1. SrMo6S8 (R-3): r²SCAN computed band gap 0.00 eV
2. LaV3O9 (C2221): DD-RSH-CAM with spin-orbit coupling computed band gap 6.01 eV
3. Ti5Mn7 (P-3m1): r²SCAN computed band gap 0.00 eV
4. PbSnS2 (Pmc21), start: r²SCAN: GW (G₀W₀@r²SCAN) computed band gap 1.37 eV; vs observed: PbSnS2 (Pnma): optical gap 1.05 eV
5. TmTiGe (P4/nmm): r²SCAN (remark: 4f levels left out) computed band gap 0.00 eV
6. α-Fe2O3 (R-3c): HSE06 computed band gap 3.43 eV; vs observed: band gap 2.1 eV (300 K)
7. BaZnPF (P4/nmm): HSE06 computed band gap 1.22 eV
8. Ti2In2N (R-3m): r²SCAN computed band gap 0.00 eV
9. strontium hydroxide chloride (P63mc): HSE06 computed band gap 6.59 eV
10. LiBH3 (C2/m): HSE06 computed band gap 6.23 eV
11. cubic magnesium fluorozirconate: r²SCAN computed band gap 7.59 eV
12. magnesium fluorotitanate (R-3): HSE06 computed band gap 7.04 eV
13. LiAgF2 (R-3m): HSE06 computed band gap 3.31 eV
14. chalcopyrite CuGaS2 (I-42d): HSE06 computed band gap 2.20 eV; vs observed: band gap 2.43 eV (chalcopyrite)
15. BaPt2P3 (P21/c): GW (G₀W₀@HSE06) computed band gap 0.53 eV
16. Cu3NbO4 (I-42m): HSE06 computed band gap 1.38 eV
17. thortveitite-type indium digermanate (C2/m): HSE06 computed band gap 3.86 eV; vs observed: band gap 4.43 eV
18. Zr2Mn4P3 (P-62m): r²SCAN computed band gap 0.00 eV
19. Ag2CdSiSe4 (I-42m): HSE06 computed band gap 1.40 eV
20. ZnGa2SiAs4 (I-42m): HSE06 computed band gap 1.68 eV
21. chalcopyrite silver gallium diselenide: HSE06 computed band gap 1.44 eV; vs observed: band gap 1.83 eV (polycrystal, 10 K, photoluminescence)
22. BiSbTeSe2 (R3m): r²SCAN+rVV10 computed band gap 0.58 eV; vs observed: BiSbTeSe2 (tetradymite solid solution, R-3m): band gap 0.3 eV (77 K, scanning tunneling spectroscopy)
23. C3O6N8 (P21212): evGW0 computed band gap 6.38 eV
24. In5Se6 (C2/m): r²SCAN+rVV10 computed band gap 0.00 eV